Simulation summary

We ran PBEsol on AlAsB$_3$P$_3$ (space group Pm) and found that its V/N is 14 Å³ per atom.
In experiments on KS2Y (R-3m), the volume is 25.54 Å³/atom (293 K, diffraction). We ran PBEsol on KS$_2$Y (space group P$\bar{3}$m1) and found that its V/N is 25 Å³ per atom.
We ran MACE-MPA-0 (machine-learned potential) on trigonal AcCuTeO₆ (space group P312, trigonal) and found that its V/N is 14 Å³ per atom.
We ran optB88-vdW on Cu$_3$Nb (space group Pm$\bar{3}$m) and found that its lowest ω$_{opt}$(Γ) (< 0 if imaginary) is 95.78 cm^-1.
We ran PBEsol+SOC on CoV (space group Pm$\bar{3}$m) and found that its net spin moment is 0.9 μB per atom.
When BiO$_6$PSr (space group P312) is calculated with MACE-MPA-0 (machine-learned potential), the enthalpy of formation is -2.0 eV/atom.
When FeSSe (space group Pmn2$_1$) (+0.75% shear strain between [010] and [001]) is calculated with HSE06, the calculated energy gap is 1.8 eV.
When RbLiZnTe2 (space group P3m1) is calculated with PBEsol (remark: doubtful), the mean high-frequency relative permittivity is 6.309 and the mean long-wavelength refractive index is 2.512.